First-principles data

1. Sc3Rh3Fe2CoCd3 (space group Imm2): GGA-PBEsol average distance from Co to its 8 nearest neighbors 2.681 Å
2. Ba2BiNbO6 (space group C2/m), +0.8% uniaxial strain along [001]: GW (G0W0@r²SCAN) computed minimum direct band gap 3.000 eV; vs measured: Ba2BiNbO6 (double perovskite, R-3): smallest direct gap 3.24 eV (film, UV-vis transmission and reflection)
3. Li₆YLuP₄ (space group C2/m, No. 12): GGA-PBEsol (remark: without LO-TO splitting) highest Γ-point phonon frequency 507 cm-1
4. chalcopyrite copper aluminum disulfide (space group I$\bar{4}$2d): r²SCAN average volume per atom 18.4 Å^3/atom; vs measured: volume 18.38 Å³/atom (diffraction)
5. Hf2Pb (space group I4/mcm): MS-B86bl average volume per atom 22.8 Å^3/atom
6. ordered PtSe$_{1.2}$Te$_{0.8}$ (space group P3m1), P = 1 GPa: r²SCAN N(E) within ~0.4 eV of E$_{F}$ 0.303 states/eV per atom
7. CuPN$_{2}$ (space group I$\bar{4}$2d), +2.4% strain applied along the [001] axis: GGA-PBEsol (remark: without LO-TO splitting) highest Γ-point phonon frequency 963 cm-1
8. ZnPb$_{2}$MgTe$_{4}$ (space group R3m): r²SCAN+rVV10+SOC computed electronic band gap 0.37 eV
9. IrTaSi$_{2}$ (space group Pmc2$_{1}$): LDA computed electronic band gap 0.00 eV
10. K2BaSrI6 (space group R3), -1% biaxial strain in the (0001) plane: WC computed electronic band gap 4.08 eV
11. Al$_{6}$AgIrTi (space group P4mm): HSE06 (remark: doubtful: it includes the strain energy of another functional's geometry) ΔE$_{f}$ -0.23 eV atom⁻¹
12. InScSb$_{2}$Te$_{6}$ (space group R3m): SCAN+rVV10 ΔE$_{f}$ -0.43 eV atom⁻¹
13. iridium monoboride (space group I4$_{1}$md): GGA-PBEsol average volume per atom 10.5 Å^3/atom
14. TaSiGe (space group P3$_{2}$12): PET-OMat-S (machine-learned potential) lowest zone-center optical phonon frequency (negative if imaginary) 94.85 cm-1
15. Cr$_{4}$MoSc (space group F$\bar{4}$3m): HISS computed electronic band gap 0.00 eV
16. ZrMoZn4 (space group F-43m), +1% biaxial strain in the (111) plane: r²SCAN average volume per atom 15.1 Å^3/atom
17. Ti$_{2}$HfN (space group Cmmm): r²SCAN length of lattice vector a 4.601 Å, unit-cell parameter b 8.459 Å, lattice parameter c 3.047 Å, crystal density 8.072 g/cc, mean NN distance 2.110 Å
18. AlGa$_{2}$In$_{2}$As$_{5}$ (space group R3m): HSE06 computed minimum direct band gap 0.741 eV
19. Ca4La4IrRu (space group I4/mmm): GGA-PBEsol N(E) within ~0.2 eV of E$_{F}$ 0.894 states/eV per atom
20. NiLaY$_{2}$ (space group P4mm): GGA-PBEsol (remark: without LO-TO splitting) highest Γ-point phonon frequency 140 cm-1
21. ordered Pt$_{3}$Si$_{0.5}$Ge$_{1.5}$ (space group C2/m): r²SCAN N(E) within ~0.4 eV of E$_{F}$ 0.340 states/eV per atom, highest Γ-point phonon frequency of the simulation cell 266.0 cm-1, mixing enthalpy with respect to Cmcm Pt$_{3}$Ge$_{2}$ and Cmcm Pt$_{3}$Si$_{2}$ 8.387 meV/atom
22. ordered Mg$_{0.6}$Zn$_{0.4}$O (space group R$\bar{3}$m): PBEsol+D3(BJ) (remark: doubtful: it includes the strain energy of another functional's geometry) ΔE$_{f}$ -2.30 eV atom⁻¹
23. Co$_{2}$ZrAs$_{2}$ (space group I4/mmm): MACE-MPA-0 (machine-learned potential) lowest zone-center optical phonon frequency (negative if imaginary) 79.84 cm-1
24. GaMoTi$_{2}$ (space group P4/mmm): r²SCAN ΔE$_{f}$ -0.42 eV atom⁻¹
25. IrRu3 (space group P63/mmc): LDA N(E) within ~0.4 eV of E$_{F}$ 0.854 states/eV per atom
26. TiNiCuAl (space group F-43m): optB86b-vdW second-order elastic constant C$_{44}$ 102.1 GPa, VRH Poisson's ratio 0.320, polycrystalline longitudinal sound velocity 6.193 km/s, S-wave velocity of the polycrystalline material 3.188 km/s, θ$_{D}$ from elastic constants 452.2 K
27. Ti$_{2}$Zr$_{3}$Zn (space group P4/mmm): r²SCAN ΔE$_{f}$ -0.04 eV atom⁻¹
28. CdYCsCl$_{6}$ (space group P312): r²SCAN+SOC computed electronic band gap 4.82 eV
29. Al$_{4}$NSb$_{3}$ (space group I$\bar{4}$2m), +3% strain applied along the [110] axis: HSE06 average volume per atom 23.0 Å^3/atom
30. NbTaBaO$_{6}$ (space group Cm), -0.75% strain applied along the [001] axis: GGA-PBEsol average volume per atom 15.4 Å^3/atom
31. Ag3Al5 (space group P2/m): EAM (force field) (remark: doubtful: it relaxed to a cell whose proportions differ from the given one's by over 8%) shear modulus (VRH average) 29.16 GPa, modulus of elasticity (Hill average) 79.81 GPa, VRH Poisson's ratio 0.369, polycrystalline longitudinal sound velocity 4.954 km/s, S-wave velocity of the polycrystalline material 2.259 km/s, θ$_{D}$ from elastic constants 296.8 K
32. A15 SnTa$_{3}$, -3.6% (001) biaxial strain: HSE12s average volume per atom 17.7 Å^3/atom; vs measured: unstrained SnTa3 (Pm-3n): volume 18.36 Å³/atom (diffraction)